Computed values

With vdW-DF-cx, we obtain for RbKH2I4 in I422 a shear sound speed (polycrystalline) of 1.193 km/s and a θ_D from the mean sound velocity of 120.9 K.

With r²SCAN+SOC, we obtain for a (10-10) slab of CaScSe2 in R-3m (4.5 Å film) a workfunction of 3.0 eV.

With BLYP, we obtain for ZrNbCo4 in F-43m a calculated band gap of 0.0 eV.

Calculations on a neutral Zn vacancy (8-fold site) in SrMg6Zn4 in P-6m2 (33-atom cell) with N12 yield a density of states N(E) averaged over approximately E_F ± 0.4 eV of 0.409 states/eV per atom.

With DFT-HSE06, we obtain for the (100) surface of SrLaNiO4 in I4mm (5.7 Å film) a density of states N(E) averaged over approximately E_F ± 0.2 eV of 0.034 states/eV per atom, a spin polarization P close to the Fermi level of 99.99 % and a largest local magnetic moment (spin contribution) of 1.478 Bohr magnetons.

Calculations on a Mo atom occupying a Nb lattice site (Mo_Nb) in Nb3S4 in P6_3/m (1 in 12) with r²SCAN+SOC (remark: doubtful: it includes the strain energy of another functional's geometry) yield a substitutional energy of 0.9 eV.

With DFT-PBEsol, we obtain for a (110) slab of gold (Au) in C2/m (9.9 Å film) (remark: doubtful) a workfunction of 5.3 eV. Experimentally, Au (fcc, (110) 1x2 reconstructed, Fm-3m) has a work function of 5.28 eV ((110) face, UPS secondary electron cut-off).

With DFT-r2SCAN, we obtain for the (11-20) surface of Sc2N in R-3m (6.4 Å film) an average nearest-neighbour interatomic distance of 2.080 Å, a film thickness t from the outermost nuclear positions of 4.865 Å and a shortest interatomic contact of 2.004 Å.

With DFT-PBEsol, we obtain for the (001) surface of Au8Cu in I4/mmm (5.9 Å film) (remark: doubtful) a density of states N(E) averaged over approximately E_F ± 0.2 eV of 0.368 states/eV per atom.

Calculations on the (101) surface of CoPt5 in P4/mmm (10.6 Å film) with DFT-HSE06 yield a net spin moment of 0.7 Bohr magnetons per atom.

Calculations on a neutral Cu vacancy defect (Vac_Cu) in ZrPtCuAl in F-43m (32-atom cell, from the pure elements) with mBEEF yield a formation energy of 0.1 eV.

Calculations on the (110) surface of BiSO3F in P21/m (7.6 Å film) with DFT-PBEsol yield an electron affinity χ of 3.0 eV.